{"compound": "InAl₃N₂Sb₂", "space_group": "R3m, no. 160", "method": "HSE06", "calculated energy gap [eV]": 0.00}
{"compound": "Pd₃PtAs₈", "space_group": "R3̄, no. 148", "method": "PET-OMAD-S (machine-learned potential)", "G_Hill [GPa]": 61.12, "modulus of elasticity (Hill average) [GPa]": 157.5, "highest zone-center phonon frequency of the computed cell [1/cm]": 264.6, "excess enthalpy over a mechanical mixture of Pa3̄ PtAs₂ and Pa3̄ PdAs₂ [meV atom⁻¹]": -1.303, "ν_VRH": 0.288, "vL (polycrystal) [km/s]": 4.891}
{"compound": "VNiC", "space_group": "P6̄2m, no. 189", "system": "on the lattice of TiNiC", "method": "HSE06", "net magnetic moment μ [μB per atom]": 0.34}
{"compound": "ordered Ge₀.₂₅Si₀.₇₅", "space_group": "P4̄m2, no. 115", "system": "-0.75% biaxial strain in the (001) plane", "lab value": "Ge0.25Si0.75 (diamond-type random alloy, Fd-3m): highest zone-centre phonon = 502 cm⁻¹ (film, 300 K, Raman scattering)", "method": "r2SCAN", "remark": "without LO-TO splitting", "highest-frequency Γ mode without LO–TO splitting [1/cm]": 500}